DFT results

layered LiRhO2 ((0001) plane strained biaxially by -2%) was studied in HSE06@PBE, where its calculated band-gap energy equals 3.33 eV.

hcp lanthanum (space group P6_3/mmc, No. 194) (P = 8 GPa) was studied in GGA-PBE, where its average volume per atom equals 29.7 Å³/atom. In the lab, La (Fm-3m) at ambient pressure shows a volume of 37.13 Å³/atom (diffraction).

Within LDA, L12 Ag3Au (space group Pm-3m, No. 221) (keeping the Ag3In lattice) is found to have a DOS near E_F (about ±0.2 eV) of 0.266 states/eV per atom and an average Fermi velocity of 10.69 10⁵ m/s.

BP (space group P63/mmc) was studied in r²SCAN, where its DOS near E_F (about ±0.2 eV) equals 0.243 states/eV per atom, its average Fermi velocity equals 11.13 10⁵ m/s and its energy difference ΔE with respect to the wurtzite phase equals 1345 meV per atom.